First-principles data

According to SevenNet-0 (machine-learned potential), Hf3PbBa2O9 (P4/mmm) (remark: without LO-TO splitting) has an ω_max(Γ) of 737 cm^-1. According to MACE-MPA-0+D3(BJ) (machine-learned potential), Li2TiTeO6 (R3) (remark: without LO-TO splitting) has an ω_max(Γ) of 784 cm^-1. According to PET-OMat-S (machine-learned potential), Pb2SiGe3 (P3m1) (remark: without LO-TO splitting) has an ω_max(Γ) of 334 cm^-1. According to SevenNet-l3i5 (machine-learned potential), MoTiN2 (P63/mmc) (remark: without LO-TO splitting) has an ω_max(Γ) of 558 cm^-1. At the PBE level, Zr2As3PS12 (Pm) (applied [001]–[010] shear of +2.25%) (remark: without LO-TO splitting) shows an ω_max(Γ) of 607 cm^-1. According to PET-OMAD-S (machine-learned potential), Cd4SSe2Te (P3m1) (remark: without LO-TO splitting) has an ω_max(Γ) of 266 cm^-1. At the PBEsol level, RbCsO (F-43m) (remark: without LO-TO splitting) shows an ω_max(Γ) of 155 cm^-1. According to PBEsol, ZrSiO4 (zirconium silicate) (P2) (remark: without LO-TO splitting) has an ω_max(Γ) of 1065 cm^-1. Measurements on ZrSiO4 (zircon, tetragonal, I41/amd) find a highest zone-centre phonon of 1008 cm⁻¹ (Raman spectroscopy). According to PBE+D3(BJ), In2SeS (P63mc) (at 4 GPa) (remark: without LO-TO splitting) has an ω_max(Γ) of 293 cm^-1. According to PBE, HfSiO4 (hafnium silicate) (F-43m) (remark: without LO-TO splitting) has an ω_max(Γ) of 1050 cm^-1. In experiments on HfSiO4 (I41/amd), the highest zone-centre phonon is 1022 cm⁻¹ (powder, Raman spectroscopy). At the LDA level, TiS2 (titanium disulfide) (P-3m1) (under biaxial strain of +1.5% in the (0001) plane) (remark: without LO-TO splitting) shows an ω_max(Γ) of 374 cm^-1. According to PET-OMAD-S (machine-learned potential), TaBaTe3 (P63/mmc) (remark: without LO-TO splitting) has an ω_max(Γ) of 170 cm^-1. According to PBE, WC-type NbN (P-6m2) (-0.8% biaxial strain in the (0001) plane) (remark: without LO-TO splitting) has an ω_max(Γ) of 529 cm^-1. According to PET-OMat-S (machine-learned potential), InAlAsBi (Pmm2) (remark: without LO-TO splitting) has an ω_max(Γ) of 293 cm^-1. At the PBEsol level, cubic titanium carbide (remark: without LO-TO splitting) shows an ω_max(Γ) of 541 cm^-1. At the PBEsol level, Ga2NP (P3m1) (fixed Al2NP cell) (remark: without LO-TO splitting) shows an ω_max(Γ) of 588 cm^-1. At the PBE level, GaAl2Sb3 (Imm2) (remark: without LO-TO splitting) shows an ω_max(Γ) of 304 cm^-1. According to GFN1-xTB (tight binding), In5P3As2 (R3m) (remark: without LO-TO splitting) has an ω_max(Γ) of 347 cm^-1. At the Tersoff (force field) level, Ge3Si5 (Amm2) (ε_biax = +2% in the (100) plane, all other strains zero) (remark: without LO-TO splitting) shows an ω_max(Γ) of 483 cm^-1. At the LDA level, HfZrSi2O8 (I-4m2) (+3% biaxial strain in the (001) plane, other dimensions held) (remark: without LO-TO splitting) shows an ω_max(Γ) of 961 cm^-1. Experimentally, unstrained HfZrSi2O8 (alloy, I41/amd) has a highest zone-centre phonon of 1014 cm⁻¹ (Raman spectroscopy). According to PBE, β1-trinickel silicide (remark: without LO-TO splitting) has an ω_max(Γ) of 318 cm^-1. According to LDA, w-boron nitride (remark: without LO-TO splitting) has an ω_max(Γ) of 1133 cm^-1. Measurements on BN (hexagonal, P63/mmc) find a highest zone-centre phonon of 1370 cm⁻¹ (Lorentz oscillator parameters from literature infrared data). At the PBE level, tetragonal germanium dioxide (under biaxial strain of -1% in the (100) plane) (remark: without LO-TO splitting) shows an ω_max(Γ) of 795 cm^-1. Experimentally, unstrained GeO2 (rutile, P42/mnm) has a highest zone-centre phonon of 870 cm⁻¹ (B2g Raman). At the SevenNet-l3i5 (machine-learned potential) level, Ni3Co2RuSi3 (Amm2) (remark: doubtful: it relaxed to a cell whose proportions differ from the given one's by over 8%; without LO-TO splitting) shows an ω_max(Γ) of 457 cm^-1. At the r2SCAN level, h-BN-type magnesium oxide (under an applied pressure of 12 GPa) (remark: without LO-TO splitting) shows an ω_max(Γ) of 610 cm^-1. In experiments on MgO (rocksalt, Fm-3m) at ambient pressure, the highest zone-centre phonon is 396 cm⁻¹ (single crystal, 300 K, infrared spectroscopic ellipsometry). At the PET-OMAD-S+D3(BJ) (machine-learned potential) level, CsPbBr2I (Amm2) (remark: without LO-TO splitting) shows an ω_max(Γ) of 166 cm^-1. At the SevenNet-l3i5+D3(BJ) (machine-learned potential) level, In5P4As (R3m) (remark: without LO-TO splitting) shows an ω_max(Γ) of 345 cm^-1. According to PBEsol, a 2D slab of InSe (indium monoselenide) (remark: without LO-TO splitting) has an ω_max(Γ) of 227 cm^-1. At the rev-vdW-DF2 level, B2NSb (P-6m2) (remark: without LO-TO splitting) shows an ω_max(Γ) of 1056 cm^-1. At the PBE level, Al4SbAs2P (P-42m) (remark: without LO-TO splitting) shows an ω_max(Γ) of 383 cm^-1. At the CHGNet 0.3.0 (machine-learned potential) level, NbVLi2O6 (R3) (remark: without LO-TO splitting) shows an ω_max(Γ) of 806 cm^-1. According to PBEsol, AgK5Te3 (P-62m) (remark: without LO-TO splitting) has an ω_max(Γ) of 146 cm^-1.